DFT results

When Mg$_{2}$CoNb$_{2}$O$_{8}$ (space group #15) is calculated with PBE+U, the V/N is 11 A^3/atom.

When ordered Mg$_{0.4}$Zn$_{0.6}$O (space group #44) (biaxially strained by +2.4% in the (010) plane) is calculated with rigid-ion Morse (force field), the V/N is 12 A^3/atom.

We ran SevenNet-0 (machine-learned potential) on Si3C (space group P3m1) (+0.8% biaxial strain in the (0001) plane) (remark: doubtful: it relaxed to a cell whose proportions differ from the given one's by over 8%) and found that its V/N is 14 A^3/atom.

We ran GGA-PBE on In$_{2}$GaAs$_{3}$ (space group #119) (biaxially strained by +3% in the (001) plane) and found that its V/N is 28 A^3/atom.

When Sb (space group Pm-3m) (at 1.5 GPa) is calculated with DFT-LDA, the V/N is 27 A^3/atom. Experimentally, Sb (Pm-3m) at ambient pressure has a volume of 31.55 Å³/atom (diffraction).

We ran GGA-PBE on SnSi3O8 (space group C2) and found that its V/N is 16 A^3/atom.

When θ-alumina is calculated with PET-OMAD-S (machine-learned potential), the V/N is 9 A^3/atom. In experiments on it, the volume is 9.37 Å³/atom (diffraction).

When LiZr$_{2}$NiIn (space group #65) (biaxially strained by -0.5% in the (001) plane) is calculated with GGA-PBE, the V/N is 18 A^3/atom.

When rock-salt cadmium oxide is calculated with r2SCAN+rVV10, the V/N is 13 A^3/atom. Measurements on it find a volume of 12.95 Å³/atom (diffraction).

When ordered Hf$_{0.5}$Ti$_{0.5}$O$_{2}$ (space group #166) is calculated with GGA-PBEsol, the V/N is 10 A^3/atom.

When Be$_{3}$MnAu$_{3}$Hg (space group #146) (biaxially strained by +1.5% in the (0001) plane) is calculated with GGA-PBEsol, the V/N is 14 A^3/atom.

When calcium ferrite (space group #63) (-2% [001] uniaxial strain) is calculated with SevenNet-0 (machine-learned potential), the V/N is 11 A^3/atom.

We ran MACE-MPA-0 (machine-learned potential) on AuCu$_{3}$O$_{2}$ (space group #166) and found that its V/N is 14 A^3/atom.

We ran GGA-PBE on Ni3SSe2 (space group Cmcm) and found that its V/N is 17 A^3/atom.

When cristobalite-type boron arsenate is calculated with SevenNet-0+D3(BJ) (machine-learned potential), the V/N is 12 A^3/atom. Measurements on it find a volume of 11.26 Å³/atom (diffraction).

We ran PET-OMat-S (machine-learned potential) on Co$_{2}$Ni$_{3}$CuAl$_{6}$ (space group #8) (-4.5% [001] uniaxial strain) and found that its V/N is 12 A^3/atom.

We ran MS2 on cubic titanium dioxide (space group #225) and found that its V/N is 9 A^3/atom. In the lab, TiO2 (P42/mnm) shows a volume of 10.41 Å³/atom (diffraction).

We ran DFT-LDA on AgCu$_{2}$Al$_{3}$ (space group #10) and found that its V/N is 14 A^3/atom.

When rock-salt tin monosulfide (space group #225) is calculated with TPSS, the V/N is 25 A^3/atom. Experimentally, it has a volume of 24.39 Å³/atom (diffraction).

We ran MACE-MPA-0 (machine-learned potential) on RuPd$_{2}$NiSi$_{4}$ (space group #6) and found that its V/N is 14 A^3/atom.

When Bi2P2S3 (space group R-3m) is calculated with RPBE, the V/N is 24 A^3/atom.

When ordered Mg$_{0.5}$Zn$_{0.5}$Se (space group #8) is calculated with SevenNet-0 (machine-learned potential), the V/N is 25 A^3/atom.

When K$_{2}$CuAs (space group #63) (P = 1.5 GPa) is calculated with optB88-vdW, the V/N is 26 A^3/atom.

We ran optB88-vdW on ordered W$_{0.5}$Mo$_{0.5}$Se$_{2}$ (space group #9) and found that its V/N is 21 A^3/atom.